First-principles data

| crystal | symmetry | system | method | remark | calculated band gap [eV] | expt. |
|---|---|---|---|---|---|---|
| Ca₂CdAs₂ | Cmc2₁ | (100) slab, film thickness 8.6 Å | DFT-HSE06 | - | 1.07 | bulk Ca2CdAs2 (Cmc21): band gap = 1.0 eV (UV/vis absorption) |
| Mg₄La₂AuAg | Amm2 | (110) slab, film thickness 4.0 Å | DFT-HSE06 | - | 0.00 | - |
| cotunnite-type CaF₂ | - | - | DFT-HSE06 | - | 9.80 | CaF2 (Fm-3m): band gap = 11.92 eV |
| Sr₂AgGa | P4/mmm | (110) slab, film thickness 10.8 Å | v2-sregTM | - | 0.00 | - |
| Ga2AlP2Sb | Cm | (010) surface, 6.0 Å film | GW (G₀W₀@r2SCAN) | - | 1.36 | - |
| Mo3RuGe4 | R3 | - | DFT-HSE06 | - | 0.00 | - |
| V₂MoAu | P4/mmm | (110) slab, film thickness 4.4 Å | DFT-r2SCAN | - | 0.00 | - |
| trigonal BaSi2 | P-3m1 | - | DFT-HSE06 | - | 0.00 | BaSi2 (phase not stated): band gap = 1.3 eV (approximate value) |
| CaMg₂AsSb | P3m1 | - | HSEsol | - | 1.53 | - |
| MgYPd | - | (001) slab, thickness t ≈ 13 Å (ordered-cell indices), Yb substitution at the outermost Y sites | DFT-HSE06 | - | 0.00 | - |
| Nb₂CoSi₂ | Immm | - | DFT-HSE06 | - | 0.00 | - |
| B2 FeSi | - | (110) slab, film thickness 17.4 Å | DFT-HSE06 | - | 0.00 | bulk FeSi (cubic, P213): band gap = 0.06 eV (approximate, below 100 K; gap closes at higher temperature) |
| Y₃Pt₂AuZn₃ | P6̄2m | (101̄0) slab, film thickness 12.6 Å | DFT-HSE06 | - | 0.00 | - |
| GaVO4 | Cmcm | (110) surface, 13.8 Å film | r2SCAN+rVV10 | - | 0.53 | - |
| PtSSe | Cm | - | optB88-vdW | - | 0.22 | - |
| Rb3K3Cd6As4P2 | C2/m | - | LAK | - | 0.55 | - |
| Cs₂VF₄ | I4/mmm | - | HSE03 | not the ground state | 2.91 | - |
| Lu₂Ni₂In | - | (100) slab, t ≈ 7 Å, outermost Lu atoms replaced with Y | optB88-vdW | - | 0.00 | - |
| Y₂CoZn | P4/mmm | - | BLYP | - | 0.00 | - |
| CaPb2Te3 | P-3m1 | (10-10) surface, 11.8 Å film | DFT-HSE06 | - | 1.42 | - |
| Sb₂TaVO₈ | Cm | - | HSEsol | - | 2.16 | - |
| V₆WMn | P4/mmm | - | DFT-HSE06 | - | 0.00 | - |
| HfSnS₂Te₂ | P2/m | free-standing 2D crystal, number of layers: 1 | DFT (LDA) | - | 0.00 | - |
| Ba₂CdB₂O₆ | - | (100) slab, t ≈ 8 Å, outermost Ba atoms replaced with Ca | DFT-HSE06 | - | 4.06 | - |
| MgBi₂Te₄ | R3̄m | free-standing 2D crystal, 2-layer | HISS | - | 1.52 | - |
| Sn₅Se₅S | C2/m | - | HSE12s | - | 0.00 | - |
| Co₄Cu | I4/m | (100) slab, film thickness 8.2 Å | DFT-HSE06 | - | 0.00 | - |
| BaMg₂Bi₂ | I4/mmm | (101) slab, film thickness 8.8 Å | DFT-r2SCAN | - | 1.04 | - |
| Nb6Cu7 | R-3m | (10-11) surface, 12.6 Å film | r2SCAN+SOC | - | 0.00 | - |
| ZrIn₂ | I4₁/amd | (001) slab, film thickness 6.8 Å | r2SCAN+SOC | - | 0.00 | - |
| LaRuPdSi₂ | I4̄m2 | (100) slab, film thickness 12.3 Å | r2SCAN+SOC | - | 0.00 | - |
| FeRh2Al8 | Immm | - | r2SCAN+rVV10 | not the ground state | 0.00 | - |